{"formula": "monoclinic PtPdSi2", "sg": "P21/m", "xc": "GGA-PBE", "lattice constant a [Å]": 5.619, "lattice constant b [Å]": 3.574, "lattice constant c [Å]": 6.064, "density [g/cm³]": 9.754, "mean distance to the nearest neighbour [Å]": 2.447, "β of the conventional cell [°]": 90.16}
{"formula": "orthorhombic PdNiGeSi", "sg": "Pmm2", "xc": "r²SCAN", "density of states within about 0.4 eV of the Fermi level [states/eV per atom]": 0.294}
{"formula": "GeBiSbSe4", "case": "freestanding sheet, bilayer, 0° twist, Se over deeper-lying Se", "xc": "rev-vdW-DF2", "remark": "doubtful", "work function [eV]": 4.79}
{"formula": "orthorhombic Cu3TeSe", "sg": "Pmm2", "case": "3:3 superlattice", "xc": "PET-OMat-S (machine-learned potential)", "volume [Å³ per atom]": 18.3}
{"formula": "GaS", "case": "sheet, two layers, turned 180°, S over a hollow", "xc": "PET-OMAD-S+D3(BJ) (machine-learned potential)", "binding energy of the two layers [J/m²]": 0.434}
{"formula": "PbHgTe2", "case": "freestanding sheet, bilayer, one layer rotated by 180°, Te directly above Te", "xc": "r²SCAN+D3(BJ)", "lattice constant a [Å]": 4.547, "mean distance to the nearest neighbour [Å]": 2.888, "height between the outermost atoms [Å]": 14.81, "spacing of the two layers' centres [Å]": 9.441}
{"formula": "Ti2HfSiS8", "sg": "Pmma", "case": "2 + 2 superlattice", "xc": "PET-OMAD-S (machine-learned potential)", "energy of formation [eV per atom]": -1.09}
{"formula": "trigonal ordered Mo0.5W0.5N", "sg": "P3m1", "case": "2:2 superlattice", "xc": "PET-OMat-S (machine-learned potential)", "bulk modulus [GPa]": 368}
{"formula": "WZ AlAs", "xc": "MACE-MPA-0 (machine-learned potential)", "volume [Å³ per atom]": 23.5, "experiment": "AlAs (F-43m): volume = 22.67 Å³/atom (diffraction)"}
{"formula": "CrPI", "case": "freestanding sheet, bilayer, parallel stacking, P over Cr", "xc": "LDA", "net moment [μB per atom]": 0.65}
{"formula": "ordered GaTe0.5Se0.5", "case": "freestanding sheet", "xc": "HSE06@PBE", "theoretical band gap [eV]": 1.96}
{"formula": "tetragonal ordered Cs0.5Rb0.5SnBr3", "sg": "P4/mmm", "case": "2:2 superlattice", "xc": "GGA-PBE", "energy of formation [eV per atom]": -1.30}
{"formula": "Cu4TiS4", "sg": "I-42m", "xc": "GGA-PBE", "lattice constant a [Å]": 5.466, "lattice constant c [Å]": 10.68, "density [g/cm³]": 4.478, "mean distance to the nearest neighbour [Å]": 2.326, "mean distance from Cu to its 4 nearest neighbours [Å]": 2.350}
{"formula": "LuTlPI", "case": "freestanding sheet", "xc": "rev-vdW-DF2", "energy of formation [eV per atom]": -1.01}
{"formula": "trigonal PtNi2Cu", "sg": "P3m1", "xc": "EAM (force field)", "volume [Å³ per atom]": 11.9}
{"formula": "HfSi2C3", "sg": "P63mc", "xc": "GGA-PBE", "remark": "doubtful", "mean electron mass [electron masses]": 0.77}